AuInTe₂ (P1), -0.8% biaxial strain parallel to (001) | PET-OMAD-S (machine-learned potential) | strain-induced change in total energy: 0.724 meV/atom | mean in-plane stress (negative in compression): -0.485 GPa
TaMoW₂ (Fm3̄m), at the lattice parameters of TaNbW₂ | PBEsol (remark: doubtful) | average electron speed at the Fermi level: 7.870 10⁵ m/s
CaO₂ (calcium peroxide) (C2/c), -1.5% biaxial strain parallel to (001) | PBEsol | V/N: 11.9 Å³ per atom
TiSiC2 (P63mc), -4.5% biaxial strain in the (10-10) plane, other dimensions held | LDA | theoretical direct gap Eg,dir: 0.853 eV
SrPdO3 (C2/m), -1% biaxial strain in the (010) plane | LDA | strain-induced change in total energy: 1.988 meV/atom | mean in-plane stress (negative in compression): -2.590 GPa
HfNb₂RuN₄ (P3m1) | MS0 | V/N: 10.9 Å³ per atom
Cu (copper) (Fm3̄m) | WC | mean density of states in a window of roughly ±0.2 eV centred on EF: 0.299 states/eV per atom | average electron speed at the Fermi level: 10.87 10⁵ m/s
BaSiCl₄F₂ (I4/mmm) | PET-MAD-S 1.6+D3(BJ) (machine-learned potential) | maximum zone-centre phonon frequency ω_max of the modelled cell: 792.5 cm-1
akimotoite (magnesium metasilicate) (R3̄) | HSE06 (remark: without LO-TO splitting) | top zone-centre optical mode: 804 cm-1 [experimental value: highest zone-centre phonon = 802 cm⁻¹ (powder, 293 K, Raman spectroscopy)]
Mg₄SnS₃Se₂ (Imm2) | r2SCAN | electron band mass: 0.35 m_e
Rb₂TlI₃ (Immm), -1.5% biaxial strain parallel to (001) | GW (G0W0 from HSE06) | theoretical direct gap Eg,dir: 5.501 eV
ZnGa₂SiAs₄ (I4̄2m), +2% biaxial strain parallel to (100) | PBEsol | strain-induced change in total energy: 6.147 meV/atom | mean in-plane stress (negative in compression): 2.187 GPa
Y₆Pd₂LiHg₃ (I4mm) | r2SCAN | lowest zone-center optical phonon frequency (negative if imaginary): 36.92 cm-1
Mg3NF3 (Pm-3m) | HSE12 | theoretical energy gap: 5.88 eV
ZrSeTe (P3̄m1) | HSE06+D3(BJ) | lowest zone-center optical phonon frequency (negative if imaginary): 33.84 cm-1
La2Ag2ZnHgGa4 (C222) | GAM | ΔEf: -0.24 eV atom⁻¹
BaCuSn₃ (I4mm), +1% biaxial strain parallel to (100) | PBEsol | lowest zone-center optical phonon frequency (negative if imaginary): 64.50 cm-1
Ga₅In₃N₆As₂ (P3m1) | r2SCAN-L | mean density of states in a window of roughly ±0.4 eV centred on EF: 0.105 states/eV per atom
Ca₂PtGaO₆ (R3̄), under 8 GPa | r2SCAN | unit cell dimension a: 5.429 Å | lattice parameter c: 12.72 Å | density: 6.766 g cm⁻³ | mean nearest-neighbour (NN) spacing: 2.001 Å | d_min(Ga–first shell): 1.933 Å | maximum first-shell Ga–neighbour separation r_max: 1.933 Å
TiCu2Sb (P4/mmm) | PBEsol | electrical resistivity at 300 K: 16.8 uOhm cm
BiNbO₄ (bismuth niobate) (C2/c), +2% biaxial strain parallel to (001) | r2SCAN | lowest zone-center optical phonon frequency (negative if imaginary): 52.90 cm-1
PdAuO₂ (R3̄m) | HSE06 | V/N: 14.3 Å³ per atom
body-centered tetragonal indium | PBEsol | V/N: 25.5 Å³ per atom [experimental value: volume = 25.49 Å³/atom (diffraction)]
In₃Al₅P₆Sb₂ (R3m) | r2SCAN+rVV10 (remark: doubtful: it includes the strain energy of another functional's geometry) | ΔEf: -0.41 eV atom⁻¹